Simulation summary

With rev-vdW-DF2, we obtain for h-BN (space group P63/mmc) (+0.5% biaxial strain in the (0001) plane) an electron effective mass of 0.52 m_e.
With r²SCAN, we obtain for MgCdWGeO6 (space group R3) an electron effective mass of 1.20 m_e.
With LDA, we obtain for antiferrodistortive strontium titanate (-3% biaxial strain in the (001) plane, other dimensions held) an electron effective mass of 0.61 m_e. When unstrained SrTiO3 (I4/mcm) is measured, the electron mass is 1.5 m_e (single crystal, quantum oscillations).
With r²SCAN, we obtain for Ba3Ti2SnO9 (space group No. 35) an electron effective mass of 1.16 m_e.